Calculated properties

PdPbF$_{6}$ in R$\bar{3}$m by GGA-PBEsol → isotropic shear modulus μ (Hill approximation) 16.49 GPa, isotropic Young's modulus in the Voigt–Reuss–Hill (VRH) scheme 45.44 GPa, second-order elastic constant C$_{11}$ 68.30 GPa, second-order elastic constant C$_{12}$ 53.65 GPa, second-order elastic constant C$_{13}$ 48.00 GPa
PbCd$_{4}$Se$_{5}$ in I$\bar{4}$ by r²SCAN+SOC → ΔH$_{f}$ -0.7 eV per atom
CsCuI2 in P4/nmm by r²SCAN → V/N 39 Å3/atom
Ta$_{2}$PtTi$_{3}$ in R$\bar{3}$m by BEEF-vdW → DOS within ~0.2 eV of E$_{F}$ 0.694 states/eV per atom
Mg$_{3}$Hg$_{2}$ZnSe$_{6}$ in P3m1 by LDA (remark: doubtful: the gap is so narrow that the bands may be inverted) → electron band mass 0.05 mₑ
TiTaGaC in P-3m1, -3% biaxial strain in the (0001) plane by r²SCAN (remark: without LO-TO splitting) → highest phonon wavenumber at q = 0 (without LO–TO splitting) 711 cm-1
Na2PbSnCl6 in R3 by r²SCAN → lowest Γ-point phonon frequency excluding acoustic modes (imaginary reported as negative) 52.44 cm-1
SeS$_{2}$ in C2 by rVV10 → V/N 25 Å3/atom
HInSe$_{2}$ in R3m by HSE → crystallographic density D$_{x}$ 4.579 g/cm^3, average nearest-neighbor distance 2.051 Å, lattice parameter along the a axis 4.075 Å, c 20.71 Å, average Se-site bond length (first coordination sphere) 2.007 Å
CaPbO$_{2}$S in P4mm by r²SCAN → crystallographic density D$_{x}$ 5.514 g/cm^3, average nearest-neighbor distance 2.270 Å, lattice parameter along the a axis 3.963 Å, c 5.968 Å, ⟨d⟩ from the Pb site to its 4 NNs 2.178 Å
LuInO$_{2}$F$_{2}$ in Pc by r²SCAN50+SOC (remark: doubtful: it includes the strain energy of another functional's geometry) → ΔH$_{mix}$ relative to InOF (P21/c) and LuOF (P21/c) 19.65 meV atom⁻¹
SrAg$_{2}$PbS$_{4}$ in I$\bar{4}$2m, +1.5% uniaxial strain along [100], other dimensions held by r²SCAN → DOS within ~0.2 eV of E$_{F}$ 0.572 states/eV per atom, total energy per atom referenced to zero strain 2.011 meV atom⁻¹, uniaxial stress (tension positive) 1.684 GPa
ZrS$_{2}$Br$_{2}$ in C2/m, +2% biaxial strain in the (001) plane, other dimensions held by rVV10 (remark: without LO-TO splitting) → highest phonon wavenumber at q = 0 (without LO–TO splitting) 514 cm-1
TiSi$_{2}$C$_{3}$ in P3m1, -0.5% biaxial strain in the (10-10) plane by PET-OMAD-S+D3(BJ) (machine-learned potential) → V/N 11 Å3/atom
Ca$_{2}$LaY in P4mm by HISS → calculated energy gap 0.0 eV
Rb2NbSeI2Br3 in Fmm2 by HISS → calculated direct band gap 2.216 eV
BaBi$_{2}$ZrO$_{6}$ in R$\bar{3}$ by SCAN+rVV10 → electron band mass 0.62 mₑ
CdY2Ag in P4/mmm by mBEEF → V/N 25 Å3/atom
Mg6SiAl in P4/mmm by optB88-vdW → ΔH$_{f}$ 0.0 eV per atom
Sc2SnSe3S in Cm by HSE → ΔH$_{f}$ -1.5 eV per atom
Ga2TeS in R3m, at 4 GPa by r²SCAN+D3(BJ) → volumetric strain -9.174 %
ordered ZnSe$_{0.6}$Te$_{0.4}$ in R3m by PET-OMAD-S (machine-learned potential) → ΔH$_{f}$ -0.5 eV per atom
GaAl2N3 in Imm2 by r²SCAN → ΔH$_{f}$ -1.3 eV per atom
1T-PtS$_{2}$, +1.12% shear strain between [1-100] and [0001] by MACE-MPA-0+D3(BJ) (machine-learned potential) (remark: without LO-TO splitting) → highest phonon wavenumber at q = 0 (without LO–TO splitting) 325 cm-1; vs expt.: PtS2 (P-3m1): highest zone-centre phonon = 343 cm⁻¹ (film, Raman)